{"formula": "MnGeP2", "sg": "I-42d", "xc": "OFR2", "spin magnetic moment of Mn [μ_B]": 3.56}
{"formula": "MnPt", "sg": "P4/mmm", "xc": "revPBE", "spin magnetic moment of Mn [μ_B]": 3.77, "lab value": "ordered moment 4.3 μB (tetragonal, for Mn, 290 K)"}
{"formula": "Bi₂MnTe₄ (bismuth manganese telluride)", "sg": "R3̄m", "xc": "BEEF-vdW", "spin magnetic moment of Mn [μ_B]": 4.38, "lab value": "ordered moment 4.04 μB (for Mn, 10 K, neutron powder diffraction)"}
{"formula": "MnBr₂ (manganese bromide)", "sg": "P3̄m1", "xc": "vdW-DF2", "spin magnetic moment of Mn [μ_B]": 4.43, "lab value": "ordered moment 5 μB (trigonal, for Mn, 1.35 K)"}
{"formula": "monoclinic BiMnO₃", "sg": "C2/c", "xc": "r²SCAN", "spin magnetic moment of Mn [μ_B]": 3.81, "lab value": "BiMnO3 (monoclinic perovskite, C2): ordered moment 3.2 μB (for Mn, 20 K, neutron powder diffraction)"}
{"formula": "L12 Mn₃Ir", "xc": "r²SCANh", "spin magnetic moment of Mn [μ_B]": 4.12, "lab value": "ordered moment 2.6 μB (L12 (AuCu3 type), for Mn)"}
{"formula": "α-MnMoO4", "sg": "C2/m", "xc": "r²SCAN+D4", "spin magnetic moment of Mn [μ_B]": 4.05}
{"formula": "hauerite (MnS₂)", "sg": "Pa3̄", "xc": "vdW-DF3-opt2", "spin magnetic moment of Mn [μ_B]": 1.04, "lab value": "ordered moment 5 μB (for Mn, 4.2 K)"}
{"formula": "hexagonal MnPtGa", "sg": "P63/mmc", "xc": "optB88-vdW", "spin magnetic moment of Mn [μ_B]": 3.58}
{"formula": "FeSi-type MnSi", "xc": "SCAN", "spin magnetic moment of Mn [μ_B]": 2.16, "lab value": "ordered moment 0.4 μB (cubic B20, for Mn, helimagnetic ordered state)"}
{"formula": "MnGa₄ intermetallic", "sg": "Im3̄m", "xc": "vdW-DF3-opt2", "spin magnetic moment of Mn [μ_B]": 1.13, "lab value": "ordered moment 0.8 μB (cubic PtHg4 type, for Mn, 1.5 K, neutron powder diffraction)"}
{"formula": "rutile MnF₂", "xc": "r²SCAN0", "spin magnetic moment of Mn [μ_B]": 4.28, "lab value": "ordered moment 5 μB (rutile, for Mn)"}